Task: estimate the PET-MAD-S 1.6 (machine-learned potential) result for Pb₅C₄Ge (I4̄) (remark: without LO-TO splitting).
Answer: highest optical phonon frequency at Γ 475 1/cm

Task: estimate the CHGNet 0.3.0+D3(BJ) (machine-learned potential) result for KLu₂FeO₆ (potassium lutetium iron oxide) (R3̄).
Answer: lowest zone-centre optic mode frequency (negative when imaginary) 57.00 1/cm

Q: What does HSE06+D3(BJ) give for 3R-molybdenum diselenide ((0001) in-plane biaxial strain of -1.2%)?
A: The calculated Eg is 1.4 eV.
Experiment gives MoSe2 (R3m) an optical gap of 1.54 eV (nanostructure, 1 layer, photoluminescence).

Task: estimate the DFT-r2SCAN result for Ba₂Au₄ZnGaIn₂ (C222) ((001)-plane biaxial strain: +2%, cell clamped out of plane).
Answer: lowest zone-centre optic mode frequency (negative when imaginary) 24.35 1/cm

Q: What does DFT-HSE06 give for Ca₆Se₃TeS₂ (C2/m)?
A: The calculated Eg is 2.8 eV.

Q: What does DFT-PBEsol give for alpha-PbBiVO₅ (at 7.5 gigapascals)?
A: The a is 5.406 Å, the unit-cell parameter b is 6.780 Å, the lattice constant c is 7.069 Å, the ρ is 8.387 g cm⁻³, the average nearest-neighbor distance is 1.903 Å and the shortest O–neighbor distance in the first coordination shell is 1.692 Å.
As measured, PbBiVO5 (P-1) has a = 5.609, b = 7.111, c = 7.298 Å (298 K, X-ray and neutron diffraction, on the paper's own axes).

Q: What does DFT-PBEsol give for Zn₄Pb₂Se₄TeS (Cm)?
A: The directional harmonic mean hole mass ⟨1/mh*⟩⁻¹ is 0.589 m_0, the Hill-averaged shear modulus GH is 10.29 GPa, the isotropic Young's modulus in the Voigt–Reuss–Hill (VRH) scheme is 27.51 GPa, the ν_VRH is 0.336 and the polycrystalline longitudinal sound velocity is 2.656 km s⁻¹.

Task: estimate the DFT-PBEsol result for the Pt-Rh-Li-Au compound Pt₄Rh₆LiAu (I4/mmm) (remark: without LO-TO splitting).
Answer: highest optical phonon frequency at Γ 381 1/cm

Q: What does HSE06+D3 give for YFI2 (P63/mmc) (remark: without LO-TO splitting)?
A: The highest optical phonon frequency at Γ is 301 1/cm.

Q: What does PET-MAD-S 1.6 (machine-learned potential) give for KCaAs (P4/nmm)?
A: The atomic volume is 33 Å³/atom.

Task: estimate the PET-OMat-S (machine-learned potential) result for the Co-Pt-Ni-Al compound Co₂PtNiAl₂ (P4̄m2).
Answer: highest zone-center phonon frequency of the computed cell 398.4 1/cm

Q: What does GW (G₀W₀@HSE06) give for h-boron nitride (uniaxial [11̄00] strain of +3.6%, laterally clamped)?
A: The calculated Eg^dir is 6.659 eV.
When BN (hexagonal (layered), P63/mmc) is measured, the smallest direct gap is 6.42 eV (film, 300 K, photocurrent excitation spectroscopy).

Task: estimate the GW (G₀W₀@HSE06) result for MgB₂GeN₄ (I4̄2m) (uniaxial strain ε = -2.4% along [100]).
Answer: calculated Eg^dir 4.886 eV

Task: estimate the DD-r2SCANH result for InGa₂AlP₄ (indium gallium aluminum phosphide) (Cm).
Answer: calculated Eg^dir 2.597 eV

Task: estimate the DFT-PBEsol result for MgZnO₂ (magnesium zinc oxide) (R3m) ((0001) in-plane biaxial strain of -1%).
Answer: atomic volume 12 Å³/atom

Q: What does MVS give for CoSnF₆ (cobalt tin fluoride) (R3̄)?
A: The largest single-site spin moment (m_max) is 2.817 μB.

Task: estimate the PET-OMat-S+D3(BJ) (machine-learned potential) result for magnesium germanium nitride (R3̄m) ((101̄0) in-plane biaxial strain of -3%).
Answer: atomic volume 9 Å³/atom

Q: What does DD-RSH-CAM give for KRb₃Pd₂H₄ (potassium rubidium palladium hydride) (Amm2) (uniaxial [010] strain of -2.4%, laterally clamped)?
A: The calculated Eg^dir is 2.628 eV.

Task: estimate the HSE06+D3(BJ) result for W2Mo2SeS7 (P1).
Answer: atomic volume 17 Å³/atom

Q: What does vdW-DF3-opt1 give for B₃P₂N (Cmcm) (remark: doubtful: the cell and its end members may not have kept one structure)?
A: The enthalpy of mixing ΔH_mix from the P63/mmc end members BN and BP is 131.9 meV atom⁻¹.

Q: What does HSE03 give for the Ru-Co-Ni-Al compound RuCoNiAl₃ (P4mm) ((110) in-plane biaxial strain of +2%)?
A: The DOS near EF (about ±0.2 eV) is 0.227 states/eV per atom, the ΔE vs. the undeformed cell is 11.96 meV atom⁻¹ and the average of the two in-plane principal stresses (tension taken as positive) is 7.542 GPa.

Q: What does PET-MAD-S 1.6 (machine-learned potential) give for Li₂SrSiS₄ (I4̄2m) (remark: without LO-TO splitting)?
A: The highest optical phonon frequency at Γ is 509 1/cm.

Task: estimate the vdW-DF-C09 result for the Mg-Ni-Au compound Mg₂NiAu (Fm3̄m).
Answer: formation energy -0.3 eV/atom

Task: estimate the AM05 result for the K-Na-Ca-Sn compound KNaCaSn (F4̄3m).
Answer: directional harmonic mean hole mass ⟨1/mh*⟩⁻¹ 0.267 m_0